Simulation summary

## hexagonal nickel selenide [P6_3/mmc], at p = 7.5 GPa
SCAN results
DOS near EF (about ±0.2 eV): 0.585 states/eV per atom
average Fermi velocity: 4.360 10⁵ m/s

## YRu2P2 [I4/mmm], +2% uniaxial strain along [001], other dimensions held
r2SCAN meta-GGA results
DOS near EF (about ±0.2 eV): 0.344 states/eV per atom
strain energy per atom: 4.170 meV per atom
uniaxial stress (tension positive): 4.074 GPa

## CdHgTe3Zn [P3m1], uniaxially strained by +1.6% along [11-20], zero transverse strain
DFT (PBE) results
mean nearest-neighbour (NN) spacing: 2.782 Å
shortest bond length from Te to its first coordination sphere: 2.683 Å
first-shell Te bond distance (max.): 2.876 Å

## tiemannite (mercury selenide), under biaxial strain of +1.5% in the (001) plane
DFT (PBEsol) results
volume: 29.2 Å^3/atom
expt.: unstrained HgSe (F-43m): volume 27.98 Å³/atom (diffraction)

## O6SnSrZr2 [Amm2]
DFT (PBE) results
E_form: -2.87 eV/atom

## cubic perovskite CsHgF3 [Pm-3m]
PBE+D3(BJ) results
volume: 19.3 Å^3/atom
expt.: volume 19.09 Å³/atom (diffraction)

## MoS4W [P-6m2], under biaxial strain of +1% in the (0001) plane
PBE+D3(BJ) results
volume: 17.6 Å^3/atom

## MoO8V2, sheet, uniaxial Δa/a0 = +1%, with a the shortest lattice vector
r2SCAN meta-GGA results
remark: doubtful
VBM depth below vacuum: 8.72 eV